Task: estimate the PBEsol result for MgCaSrPSb (space group Cmc21).
Answer: atomic volume 27.8 A^3/atom

Task: estimate the SevenNet-0 (machine-learned potential) result for Ta2VCu (space group P42/mmc).
Answer: atomic volume 15.9 A^3/atom

Q: What does r2SCAN+rVV10 give for ZnNb2C (space group P63/mmc)?
A: The atomic volume is 14.4 A^3/atom.

Q: What does r2SCAN+D3(BJ)-ATM give for RhIrLa2 (space group Fm-3m)?
A: The atomic volume is 22.7 A^3/atom.

Q: What does GFN1-xTB (tight binding) give for silicon carbide (SiC) (space group P-6m2) (ε_[0001] = -3%, uniaxial)?
A: The atomic volume is 15.5 A^3/atom.
As measured, unstrained SiC (R3m) has a volume of 10.36 Å³/atom (diffraction).

Task: estimate the PBEsol result for MgCaSrPAs (space group Cmc21).
Answer: atomic volume 25.2 A^3/atom

Task: estimate the HSE06+D3(BJ) result for 2Ha-tantalum diselenide (ε_[1-100] = -0.8%, uniaxial).
Answer: atomic volume 20.6 A^3/atom
As measured, unstrained TaSe2 (P63/mmc) has a volume of 21.58 Å³/atom (diffraction).

Q: What does r2SCAN give for K2Li2SeTe (space group P4mm)?
A: The atomic volume is 27.2 A^3/atom.

Task: estimate the r2SCAN result for Co4Nb3TaSi4 (space group P-43m).
Answer: atomic volume 14.6 A^3/atom

Task: estimate the optB88-vdW result for CdI2-type hafnium diselenide.
Answer: atomic volume 25.7 A^3/atom

Task: estimate the rigid-ion Morse (force field) result for SrZrO3 (space group Pnma) (+2% biaxial strain in the (001) plane).
Answer: atomic volume 14.4 A^3/atom
In experiments on unstrained SrZrO3 (Pnma), the volume is 13.79 Å³/atom (diffraction).

Task: estimate the HSE06 result for ZnAu2 (space group C2/m).
Answer: atomic volume 16.4 A^3/atom

Q: What does PET-OMat-S (machine-learned potential) give for TiPd (space group P4/nmm)?
A: The atomic volume is 16.0 A^3/atom.
In the lab, TiPd (Pm-3m) shows a volume of 16.08 Å³/atom (diffraction).

Task: estimate the HSE06 result for Sn4Si5Ge (space group Imm2).
Answer: atomic volume 25.8 A^3/atom

Task: estimate the HSE06 result for InSn3O (space group Pm-3m) ((001) in-plane biaxial strain of +1%).
Answer: atomic volume 23.2 A^3/atom

Q: What does r2SCAN give for ThLi2Cs2O4 (space group C2/m)?
A: The atomic volume is 17.5 A^3/atom.